DFT results

PET-OMAD-S+D3(BJ) (machine-learned potential) gives BiSbSe3 (R3m) an elastic constant C44 of 43.57 GPa and a Poisson's ratio (Hill average) of 0.284.
CHGNet 0.3.0 (machine-learned potential) predicts that ScLaBiFeO6 (R3) (remark: not the ground state) has an elastic constant C44 of 47.38 GPa, a highest zone-centre vibration of the computed cell of 625.1 cm⁻¹, an energy of mixing from ScBi2FeO6 and ScLa2FeO6 in the R3 structure of 9.571 meV/atom, a Poisson's ratio (Hill average) of 0.301, a longitudinal speed of sound in a polycrystal of 4.829 km/s and a transverse speed of sound in a polycrystal of 2.574 km/s.
SevenNet-l3i5 (machine-learned potential) gives Pd3Ni4 (R-3m) an elastic constant C44 of 49.44 GPa and a Poisson's ratio (Hill average) of 0.344.
PET-OMat-S (machine-learned potential) gives MoSiC2 (P63mc) an elastic constant C44 of 60.81 GPa, a Poisson's ratio (Hill average) of 0.343, a longitudinal speed of sound in a polycrystal of 7.500 km/s, a transverse speed of sound in a polycrystal of 3.667 km/s and an elastic Debye temperature of 540.9 K.
PET-OMat-S+D3(BJ) (machine-learned potential) gives HgZn2Te3 (P3m1) an elastic constant C44 of 15.91 GPa.
MACE-MPA-0 (machine-learned potential) gives SnO2 (P3121) an elastic constant C44 of 5.05 GPa, a Poisson's ratio (Hill average) of 0.176, a longitudinal speed of sound in a polycrystal of 1.619 km/s, a transverse speed of sound in a polycrystal of 1.016 km/s and an elastic Debye temperature of 124.0 K. In the lab, SnO2 (P42/mnm) shows a longitudinal speed of sound of 6.91 km/s (polycrystal, ultrasonic) and a Debye temperature of 555 K (single crystal, from elastic constants, from ultrasonic elastic constants). In the lab, SnO2 (cassiterite, P42/mnm) shows a transverse speed of sound of 3.4 km/s (mean value for mineral). In the lab, SnO2 (rutile, P42/mnm) shows a Poisson's ratio of 0.294 (298 K, Hill average from single-crystal constants, ultrasonic pulse).
PET-OMat-S (machine-learned potential) gives FeNi2 (I4/mmm) an elastic constant C44 of 121.4 GPa, a Poisson's ratio (Hill average) of 0.283, a longitudinal speed of sound in a polycrystal of 5.628 km/s, a transverse speed of sound in a polycrystal of 3.099 km/s and an elastic Debye temperature of 461.9 K.
MACE-MPA-0 (machine-learned potential) predicts that HfZrN2 (P-6m2) has an elastic constant C44 of 126.8 GPa and a Poisson's ratio (Hill average) of 0.248.
MACE-MPA-0 (machine-learned potential) gives Ga3Sc2AlP5N (P31m) an elastic constant C44 of 21.18 GPa, a highest zone-centre vibration of the computed cell of 584.1 cm⁻¹, a Poisson's ratio (Hill average) of 0.398, a longitudinal speed of sound in a polycrystal of 5.104 km/s, a transverse speed of sound in a polycrystal of 2.106 km/s and an elastic Debye temperature of 258.6 K.
PET-OMat-S (machine-learned potential) gives ferroelectric LiNbO3 (R3c) an elastic constant C44 of 44.91 GPa, a Poisson's ratio (Hill average) of 0.281, a longitudinal speed of sound in a polycrystal of 6.303 km/s, a transverse speed of sound in a polycrystal of 3.478 km/s and an elastic Debye temperature of 518.1 K. In experiments on it, the C44 is 60 GPa (single crystal), the Poisson's ratio is 0.261 (trigonal, single crystal, 298 K, Hill average of single-crystal constants, adiabatic, ultrasonic pulse), the longitudinal speed of sound is 7.43 km/s (single crystal, 290 K, at 500 MHz, pulse echo), the transverse speed of sound is 3600 m/s (single crystal, quasi-shear wave, about 5 deg from Z axis in Y-Z plane) and the Debye temperature is 569.2 K (293 K, from elastic constants, Hill average from single-crystal elastic constants, resonance).
GFN1-xTB (tight binding) predicts that In2PAs (P-4m2) has an elastic constant C44 of 23.73 GPa, a Poisson's ratio (Hill average) of 0.357, a longitudinal speed of sound in a polycrystal of 4.087 km/s, a transverse speed of sound in a polycrystal of 1.926 km/s and an elastic Debye temperature of 214.5 K.
MACE-MPA-0 (machine-learned potential) gives GeSi2C2Sn (P3m1) an elastic constant C44 of 26.45 GPa.
r²SCAN predicts that hexagonal diamond (C) has an elastic constant C44 of 486.1 GPa, a Poisson's ratio (Hill average) of 0.064, a longitudinal speed of sound in a polycrystal of 18.39 km/s, a transverse speed of sound in a polycrystal of 12.55 km/s and an elastic Debye temperature of 2283 K. In experiments on C (diamond, Fd-3m), the Poisson's ratio is 0.07 (CVD), the longitudinal speed of sound is 18 km/s (293 K), the transverse speed of sound is 12.3 km/s (derived from measured elastic constants) and the Debye temperature is 2230 K.
SevenNet-0 (machine-learned potential) predicts that FePdSn4 (I422) has an elastic constant C44 of 7.44 GPa and a highest zone-centre vibration of the computed cell of 155.9 cm⁻¹.
PET-MAD-S 1.6 (machine-learned potential) predicts that B4 MgSe has an elastic constant C44 of 15.59 GPa, a Poisson's ratio (Hill average) of 0.337, a longitudinal speed of sound in a polycrystal of 4.660 km/s, a transverse speed of sound in a polycrystal of 2.310 km/s and an elastic Debye temperature of 259.3 K.
PET-MAD-S 1.6+D3(BJ) (machine-learned potential) gives Zn2SeTe (P3m1) an elastic constant C44 of 21.79 GPa.
SevenNet-l3i5 (machine-learned potential) predicts that KSnO3 (P4mm) has an elastic constant C44 of 17.61 GPa and a Poisson's ratio (Hill average) of 0.383.
MACE-MPA-0 (machine-learned potential) gives TiNb2CN2 (P-3m1) an elastic constant C44 of 172.3 GPa.
EAM (force field) gives PtNi2CuAl6 (P3m1) an elastic constant C44 of 17.18 GPa, a Poisson's ratio (Hill average) of 0.439, a longitudinal speed of sound in a polycrystal of 4.122 km/s, a transverse speed of sound in a polycrystal of 1.358 km/s and an elastic Debye temperature of 183.3 K.
MACE-MPA-0 (machine-learned potential) gives HfSnSiGeO8 (I-4) an elastic constant C44 of 60.26 GPa, a highest zone-centre vibration of the computed cell of 817.8 cm⁻¹, an energy of mixing from HfSnGe2O8 and HfSnSi2O8 in the I-4 structure of 6.138 meV/atom, a Poisson's ratio (Hill average) of 0.331, a longitudinal speed of sound in a polycrystal of 6.800 km/s and a transverse speed of sound in a polycrystal of 3.416 km/s.
PET-MAD-S 1.6 (machine-learned potential) gives Pb2SnS2Te (P3m1) an elastic constant C44 of 38.26 GPa, a Poisson's ratio (Hill average) of 0.292, a longitudinal speed of sound in a polycrystal of 3.400 km/s, a transverse speed of sound in a polycrystal of 1.844 km/s and an elastic Debye temperature of 200.2 K.
rigid-ion Morse (force field) gives Sc4Zr3O12 (R-3) an elastic constant C44 of 141.5 GPa and a highest zone-centre vibration of the computed cell of 860.2 cm⁻¹.
SevenNet-l3i5 (machine-learned potential) gives FePdSi4 (R-3m) an elastic constant C44 of 37.46 GPa, a Poisson's ratio (Hill average) of 0.440, a longitudinal speed of sound in a polycrystal of 5.499 km/s, a transverse speed of sound in a polycrystal of 1.805 km/s and an elastic Debye temperature of 252.3 K.
PBE+D3(BJ) predicts that GaAlP2 (R3m) has an elastic constant C44 of 44.78 GPa.